{"formula": "inyoite (CaB3O3(OH)5·4H2O)", "xc": "PBE", "bulk modulus [GPa]": 26}
{"formula": "filled skutterudite Fe4PrP12", "xc": "LAK", "bulk modulus [GPa]": 141}
{"formula": "mullite-type Mn2BiO5", "xc": "HSE06+D3", "bulk modulus [GPa]": 155, "observed": "bulk modulus = 138 GPa (synchrotron powder XRD in diamond anvil cell)"}
{"formula": "BaMgF4", "sg": "Cmc21", "xc": "optB88-vdW, Reuss's bound, as under hydrostatic pressure", "bulk modulus [GPa]": 56, "observed": "bulk modulus = 60.65 GPa (orthorhombic, 293 K, adiabatic, Hill average of measured single-crystal constants, ultrasonic pulse)"}
{"formula": "CsCl-type CdTm", "xc": "LDA", "bulk modulus [GPa]": 77}
{"formula": "rock-salt CaTe", "xc": "r²SCAN+rVV10", "bulk modulus [GPa]": 42, "observed": "bulk modulus = 42 GPa (NaCl type, mean cation polyhedral modulus, equals crystal's by symmetry)"}
{"formula": "C49 ZrSi2", "xc": "vdW-DF-cx", "bulk modulus [GPa]": 133}
{"formula": "AlB2-type HfB2", "xc": "r²SCAN", "bulk modulus [GPa]": 257, "observed": "bulk modulus = 222 GPa"}